| Crystal | Space group | Theory | Result | measured |
|---|---|---|---|---|
| VAlTe<sub>2</sub>O<sub>8</sub> | P2<sub>1</sub>/c, monoclinic | r2SCAN0 | cell parameter a 8.002 Å; lattice constant b 4.796 Å; cell length c 17.568 Å; β angle 112.68 deg | a = 7.935 Å (298 K, X-ray diffraction, on the paper's own axes) |
| chalcopyrite AgInS2 | I-42d | DFT-HSE06 | cell parameter a 5.908 Å; cell length c 11.376 Å | a = 5.828, c = 11.19 Å (chalcopyrite, L.T., 298 K) |
| cubic La2O3 | Ia-3 | HSEsol | cell parameter a 11.264 Å | a = 11.414 Å (cubic, X-ray powder diffraction) |
| CaI<sub>2</sub> | P-3m1, trigonal | revPBE+D3 | cell parameter a 4.417 Å; cell length c 6.856 Å | a = 4.48, c = 6.96 Å (diffraction) |
| In<sub>2</sub>BaO<sub>4</sub> | P2<sub>1</sub>/c, monoclinic | B3LYP | cell parameter a 10.545 Å; lattice constant b 5.905 Å; cell length c 14.677 Å; β angle 110.44 deg | - |
| monoclinic HfO<sub>2</sub> | P2<sub>1</sub>/c, monoclinic | r2SCANh | cell parameter a 5.109 Å; lattice constant b 5.172 Å; cell length c 5.286 Å; β angle 99.44 deg | a = 5.116, b = 5.172, c = 5.295 Å (on the paper's own axes) |
| Sr | Fm-3m, cubic | vdW-DF3-opt2 | cell parameter a 5.918 Å | a = 6.086 Å (ccp, 298 K, average of several determinations, X-ray diffraction) |
| Mn<sub>2</sub>BaP<sub>2</sub> | I4/mmm, tetragonal | vdW-DF2 | cell parameter a 4.059 Å; cell length c 13.324 Å | a = 4.038, c = 13.065 Å (ThCr2Si2-type tetragonal, 300 K, powder XRD) |
| La<sub>3</sub>Si<sub>2</sub> | P4/mbm, tetragonal | vdW-DF3-opt2 | cell parameter a 7.874 Å; cell length c 4.396 Å | a = 7.87, c = 4.5 Å |
| La<sub>5</sub>Ge<sub>3</sub> | P6<sub>3</sub>/mcm, hexagonal | AM05 | cell parameter a 8.926 Å; cell length c 6.772 Å | a = 8.96, c = 6.8 Å (hexagonal) |
| MnB<sub>4</sub> | P2<sub>1</sub>/c, monoclinic | SCAN | cell parameter a 5.425 Å; lattice constant b 5.315 Å; cell length c 5.449 Å; β angle 114.90 deg | a = 5.896, b = 5.367, c = 5.503 Å (monoclinic, P2_1/c setting, powder XRD, on the paper's own axes) |
| hP12-WB<sub>2</sub> | - | rev-vdW-DF2 | cell parameter a 3.010 Å; cell length c 14.046 Å | a = 2.983, c = 13.879 Å (hexagonal) |
| Co<sub>3</sub>Lu | R-3m, rhombohedral | DFT-PBEsol | cell parameter a 4.846 Å; cell length c 23.756 Å | a = 4.955, c = 24.101 Å (PuNi3 type, X-ray diffraction) |
| InTiPd<sub>2</sub> | Fm-3m, cubic | DFT-HSE06 | cell parameter a 6.406 Å | a = 6.365 Å |
| Li2In2GeS6 | Cc | RPBE | cell parameter a 12.609 Å; lattice constant b 7.408 Å; cell length c 12.555 Å; β angle 109.58 deg | a = 12.165, b = 7.084, c = 12.131 Å (single crystal, 296 K, single-crystal diffraction, on the paper's own axes) |
| Cd<sub>4</sub>As<sub>2</sub>Br<sub>3</sub> | Pa-3, cubic | DFT-PBEsol | cell parameter a 12.619 Å | a = 12.625 Å (150 K, diffraction) |
| Ti3GeC2 | P63/mmc | DFT-PBEsol | cell parameter a 3.064 Å; cell length c 17.706 Å | a = 3.084, c = 17.8 Å (powder, energy-dispersive XRD) |
| SnVRh<sub>2</sub> | I4/mmm, tetragonal | optB86b-vdW | cell parameter a 4.047 Å; cell length c 7.361 Å | a = 4.062, c = 7.291 Å (tetragonally distorted Heusler) |
| alpha-Ca | - | BEEF-vdW | cell parameter a 5.563 Å | a = 5.58 Å |
| NbInSr<sub>2</sub>O<sub>6</sub> | P2<sub>1</sub>/c, monoclinic | r2SCAN+D4 | cell parameter a 5.724 Å; lattice constant b 5.757 Å; cell length c 9.926 Å; β angle 125.30 deg | a = 5.735, b = 5.742 Å (neutron powder diffraction, on the paper's own axes) |
| C15 Co<sub>2</sub>Nb | Fd-3m, cubic | DFT-PBEsol | cell parameter a 6.647 Å | a = 6.773 Å (C15, 298 K) |
| marcasite-type RuAs<sub>2</sub> | Pnnm, orthorhombic | PBE+D3 | cell parameter a 5.436 Å; lattice constant b 6.181 Å; cell length c 2.967 Å | a = 5.41, b = 6.17 Å (on the paper's own axes) |
| SmK<sub>3</sub>As<sub>2</sub>S<sub>8</sub> | C2/c, monoclinic | B3LYP | cell parameter a 10.684 Å; lattice constant b 19.934 Å; cell length c 9.216 Å; β angle 118.04 deg | - |
| SrO<sub>2</sub>H<sub>2</sub> | Pnma, orthorhombic | revPBE+D3 | cell parameter a 9.866 Å; lattice constant b 3.917 Å; cell length c 6.028 Å | - |